Q: What does PBE0@PBE give for the (11-20) surface of MgZnSe2 (space group P3m1) (6.2 Å film)?
A: The theoretical smallest direct gap is 4.102 eV.

Task: estimate the GGA-PBE result for the (100) surface of GaAl2As3 (space group Imm2) (8.0 Å film) (remark: doubtful: it includes the strain energy of another functional's geometry).
Answer: surface energy 0.65 J/m^2

Q: What does PBE+D3(BJ) give for HfTe₅ (space group Cmcm)?
A: The lattice constant a is 3.956 Å, the lattice constant b is 14.26 Å, the cell length c is 13.49 Å, the ρ is 7.127 g/cm^3, the average nearest-neighbour interatomic distance is 2.889 Å and the average interlayer spacing is 7.130 Å.
Measurements on HfTe5 (Cmcm) find a = 3.964, b = 14.443, c = 13.684 Å (10 K, powder diffraction, on the paper's own axes) and a density of 6.858 g/cm³ (X-ray lattice constants).

Q: What does GGA-PBEsol give for GeCO₄ (space group P1) (remark: doubtful)?
A: The direction-averaged hole mass mh (harmonic mean) is 4.569 m0.

Task: estimate the LDA result for orthorhombic SnCd₂O₄ (remark: doubtful: it includes the strain energy of another functional's geometry).
Answer: formation energy per atom -1.67 eV per atom

Q: What does r²SCAN give for ordered Si₀.₅Ge₀.₅O₂ (space group P6₃)?
A: The highest zone-center phonon frequency of the computed cell is 1205 cm⁻¹.

Q: What does GGA-PBE give for CsCl-type NiAl (110) (10.2 Å thick film)?
A: The work function Φ is 4.76 eV.
Experiment gives it a work function of 4.81 eV (CsCl structure (B2), (110) face, photoemission low-energy cutoff).

Q: What does GGA-PBE give for Ga₃PAs₂ (112̄0) (space group P3m1) (3.9 Å thick film)?
A: The ionization potential is 5.37 eV.

Task: estimate the LDA result for As at the Ge position (As(Ge)) (site 3 of 5) in ordered Sn₀.₅Ge₀.₅ (space group Imm2) (1/15 substitution).
Answer: substitutional energy 0.24 eV

Q: What does SevenNet-0 (machine-learned potential) give for neutral interstitial Sn (Snᵢ) in SnO₂ (space group P4₂/nmc) (24-atom simulation cell, Sn-rich chemical potentials)?
A: The ΔEf is 6.54 eV.

Task: estimate the PET-OMat-S (machine-learned potential) result for MgCd5Te5Se (space group Cm).
Answer: atomic volume 34.8 Å³ per atom

Q: What does GGA-PBEsol give for ordered Cd₀.₅Zn₀.₅Al₀.₅Ga₁.₅O₄ (space group R3m)?
A: The atomic volume is 10.7 Å³ per atom.